trigonal Co2 Mo3 Ni1 Si3 [P3m1, trigonal] was studied in PET-OMat-S (machine-learned potential), where its energy of formation equals 0.01 eV/atom. Cr substituting for Mo in Ta6NbMo [Cmmm] (1 in 4) was studied in HISS, where its density of states within about 0.4 eV of the Fermi level equals 0.917 states/eV per atom. Within r2SCAN, the (010) surface of monoclinic Au1 Sb1 Sn4 [C2/c, monoclinic] (t_film = 8.7 Å) (remark: doubtful: it includes the strain energy of another functional's geometry) is found to have a surface energy of 0.53 J/m2. Within r2SCANh, Cd3Zn2Se4Te [Imm2] is found to have a computed widest gap near the Fermi level of 1.374 eV and a computed gap between filled and empty levels of 1.374 eV. Within r2SCAN, the (110) surface of tetragonal Co1 Ni3 Sc4 [P4/mmm, tetragonal] (t_film = 11.0 Å) is found to have a computed band gap of 0.00 eV. Within r2SCAN+D3(BJ), an As(Te) center (site 5 of 5) in trigonal ordered Hf0.2Ti0.8Te2 [P-3m1, trigonal] (1-in-30 replacement) is found to have a substitution energy of 0.75 eV. Within HISS, As substituting for S (site 2 of 2) in a sheet of Mo3S2Se4 (16.7% As) (remark: doubtful) is found to have an ionization energy of 5.84 eV. Within HSE06, the (110) surface of Mg3Au2In [P4/mmm] (9.4 Å film) is found to have a density of states within about 0.2 eV of the Fermi level of 0.313 states/eV per atom. A Cl(Se) center in orthorhombic S3 Se1 Sn1 V1 [Ima2, orthorhombic] (16.7% Cl substitution) was studied in HSE06, where its net spin moment of the cell equals 7.296 μB and its largest spin moment on one atom equals 1.671 μB. Within r2SCAN, Zr substituting for Nb in Nb2Ni [I4/mcm] (1 in 16) is found to have a substitution energy of -0.08 eV. Within HISS, a sheet of B7N4P3 [Cm] (1 layer) is found to have an ionization energy of 5.15 eV. Within HSE06, V substituting for Ti in Ba2ZrTiO6 [Fm-3m] (1 in 4) (remark: doubtful) is found to have a computed widest gap near the Fermi level of 2.066 eV. When undoped Ba2ZrTiO6 (alloy, Pm-3m) is measured, the band gap is 3.3 eV (diffuse reflectance). A neutral B vacancy (site 3 of 4) in GaB4P4Sb [Imm2] (50-atom cell, from the pure elements) was studied in r2SCAN+SOC (remark: doubtful: it includes the strain energy of another functional's geometry), where its defect formation energy equals 3.06 eV. A neutral C(i) center in tetragonal B1 C1 Co1 La1 [P4/nmm, tetragonal] (32-atom simulation cell, with respect to the elemental phases) was studied in PBEsol, where its defect formation energy equals -0.28 eV. Ta substituting for Co in CsCl-type CoSi [Pm-3m] (1 in 16) was studied in r2SCAN, where its lattice constant a equals 2.792 Å, its mean distance from the doped site to its 8 nearest neighbours equals 2.497 Å and its change in volume per atom equals 3.218 %. A neutral Ni(i) center in tetragonal Au8 Ba1 Ni4 [I4/mmm, tetragonal] (cell size N_atoms = 26) was studied in r2SCAN, where its density of states within about 0.4 eV of the Fermi level equals 0.866 states/eV per atom. Within LDA, an As(Se) center (site 1 of 3) in trigonal S7 Se3 Sn4 Zr1 [P3m1, trigonal] (1-in-9 replacement) (remark: doubtful) is found to have a net spin moment of the cell of 0.002 μB and a largest spin moment on one atom of 0.001 μB. A neutral V(Zn) center (site 2 of 4) in rhombohedral zinc monoselenide (ZnSe) [R3m, rhombohedral] (cell size N_atoms = 32) was studied in r2SCAN (remark: doubtful), where its net spin moment of the cell equals 0.294 μB and its largest spin moment on one atom equals 0.040 μB. Within PBEsol, a neutral Sr(i) center in hexagonal Al2 As2 Sr1 [P63/mmc, hexagonal] (40-atom simulation cell, with respect to the elemental phases) is found to have a defect formation energy of 0.17 eV. Within HSE06, the (100) surface of tetragonal Ag2 Ga1 S4 Sr1 [I-42m, tetragonal] (t_film = 10.1 Å) (remark: doubtful: it includes the strain energy of another functional's geometry) is found to have a surface energy of 0.38 J/m2. Within PBEsol, the (010) surface of orthorhombic Cu1 La2 Mg4 Pt1 [Amm2, orthorhombic] (t_film = 8.7 Å) (remark: doubtful) is found to have a density of states within about 0.2 eV of the Fermi level of 0.710 states/eV per atom. A neutral Te-on-Co antisite (next to 2 Br and 4 Te) in Co2Te2ClBr [Pmm2] (24-atom cell) was studied in HSE06, where its spin polarisation near the Fermi level equals -19.13 % and its largest spin moment on one atom equals 0.856 μB. A neutral V(Ir) center (8-fold site) in tetragonal In4 Ir3 Rh1 [I4/mmm, tetragonal] (cell size N_atoms = 32) was studied in r2SCAN+SOC, where its density of states within about 0.4 eV of the Fermi level equals 0.443 states/eV per atom. Within PBEsol, a (110) film of Hf1 Mo1 Ni1 Ti1 (approximately 9 Å thick, with Fe on the outermost Ni sites) is found to have a density of states within about 0.2 eV of the Fermi level of 1.151 states/eV per atom, a spin polarisation near the Fermi level of -22.60 % and a largest spin moment on one atom of 1.515 μB. CuSiO3 [Pmma] was studied in r2SCAN0 (remark: not the ground state), where its computed gap between filled and empty levels equals 5.402 eV and its largest spin moment on one atom equals 0.782 μB. Within HSE06, zinc-blende cadmium(II) selenide is found to have a computed widest gap near the Fermi level of 1.635 eV and a computed gap between filled and empty levels of 1.635 eV. When it is measured, the band gap is 1.67 eV (zincblende). A (100) film of Ca1 Co2 Si2 (approximately 10 Å thick, with Pd on the outermost Co sites) was studied in HSE06, where its density of states within about 0.2 eV of the Fermi level equals 0.349 states/eV per atom. A neutral Nb interstitial in PdNb2Se6 [C2/m] (27-atom cell, from the pure elements) was studied in HSE06 (remark: doubtful: it includes the strain energy of another functional's geometry), where its defect formation energy equals 0.59 eV. The (11-20) surface of trigonal Br6 Ge1 Sc1 Tl1 [P312, trigonal] (t_film = 7.0 Å) was studied in HISS+SOC (remark: doubtful: it includes the strain energy of another functional's geometry), where its surface energy equals 0.09 J/m2. A neutral Br(Te) center in orthorhombic Br1 Co1 Te1 [Pmmn, orthorhombic] (24-atom simulation cell, with respect to the elemental phases) was studied in HSE06 (remark: doubtful: it includes the strain energy of another functional's geometry), where its defect formation energy equals -0.57 eV. A W(Mo) center in hexagonal Mo1 Ni5 [P-62m, hexagonal] (1-in-6 replacement) was studied in r2SCAN+SOC, where its density of states within about 0.4 eV of the Fermi level equals 1.077 states/eV per atom. A (001) film of Ca3InGa (about 8 Å thick ({110} on the underlying tetragonal axes), with Ba for the outermost Ca) was studied in PBEsol, where its work function equals 2.43 eV.